Q: What does DFT-HSE06 give for the (0 1 0) face of monoclinic Pb3Sn2S5 (lead tin sulfide) (C2/m, no. 12) (thickness t = 4.2 Å)?
A: The IP is 5.3 eV.

Task: estimate the HSE03 result for a 2D form of ordered Hg0.5Zn0.5Cl2.
Answer: IP 8.2 eV

Q: What does DFT-PBE give for the (0 1 0) face of orthorhombic InGa2As3 (indium gallium arsenide) (Imm2, no. 44) (thickness t = 6.2 Å)?
A: The IP is 5.0 eV.

Q: What does PBEsol+D3 give for a 2D form of InGa5Te5Se (remark: doubtful)?
A: The IP is 5.1 eV.

Task: estimate the DFT-PBE result for the (1 1 0) face of zinc-blende AlP (thickness t = 11.7 Å).
Answer: IP 5.7 eV

Q: What does PBE+D3(BJ) give for the (11-20) surface of Ga2PAs (P3m1) (5.9 Å film)?
A: The IP is 5.4 eV.

Task: estimate the DFT-PBE result for the (0 1 0) face of orthorhombic GeSi5 (Imm2, no. 44) (11.7-Å-thick slab passivated with hydrogen).
Answer: IP 4.6 eV

Q: What does DFT (LDA) give for a sheet of HfZrSe4 (C2/m) (1 layer)?
A: The IP is 5.7 eV.

Q: What does DFT-PBEsol give for the (1 0 0) face of tetragonal BiCuSeO (P4/nmm, no. 129) (thickness t = 4.0 Å)?
A: The IP is 4.0 eV.

Q: What does DFT-PBEsol give for the (1 1 0) face of thortveitite-type Mg2P2O7 (thickness t = 5.0 Å)?
A: The IP is 7.3 eV.

Q: What does HSE06@PBE give for a 2D form of monoclinic WMo2S6 (tungsten molybdenum sulfide) (Cm, no. 8) (N = 4 layers) (remark: doubtful)?
A: The IP is 5.2 eV.

Q: What does DFT-r2SCAN give for a 2D form of 2H β-GaSe (N = 4 layers)?
A: The IP is 5.5 eV.
In experiments on GaSe (P-6m2), the ionisation energy is 5.4 eV (ultraviolet photoemission in ultrahigh vacuum).

Q: What does PBE+D3(BJ) give for a 2D form of tetragonal WS3 (tungsten sulfide) (P4/ncc, no. 130) (N = 2 layers)?
A: The IP is 5.8 eV.

Task: estimate the HSE06@PBE result for the (1 1 1) face of cubic PbF2 (thickness t = 13.6 Å).
Answer: IP 7.6 eV

Q: What does DFT-PBEsol give for a neutral Va_Bi center in a sheet of BiInBr6 (bismuth indium bromide) (+2.4% in-plane biaxial strain, 32-atom supercell)?
A: The IP is 6.9 eV.

Task: estimate the r²SCAN+rVV10 result for a sheet of 2H-WTe2 (P63/mmc) (3 layers).
Answer: IP 4.8 eV

Task: estimate the DFT-r2SCAN result for a 2D form of hexagonal BAs (P-6m2, no. 187) (N = 3 layers).
Answer: IP 5.1 eV

Task: estimate the DFT-r2SCAN result for the (11-20) surface of KInS2 (R-3m) (7.9 Å film).
Answer: IP 5.5 eV

Q: What does DFT-PBEsol give for the (0 0 1) face of theta-Al2O3 (C2/m, no. 12) (thickness t = 11.0 Å)?
A: The IP is 6.7 eV.

Task: estimate the PBEsol+D3 result for the (1 1 0) face of zinc-blende MgSe (thickness t = 12.6 Å).
Answer: IP 6.4 eV

Q: What does DFT-PBE give for a 2D form of Ga6Te5S (remark: doubtful)?
A: The IP is 5.5 eV.

Q: What does HSE06@PBE give for a 2D form of CdI2-type HfSe2 (N = 5 layers)?
A: The IP is 5.9 eV.

Q: What does DFT (LDA) give for the (1 0 0) face of byströmite (MgSb2O6) (thickness t = 4.7 Å)?
A: The IP is 8.4 eV.

Q: What does HSE03 give for a sheet of Sn2S3Se?
A: The IP is 6.7 eV.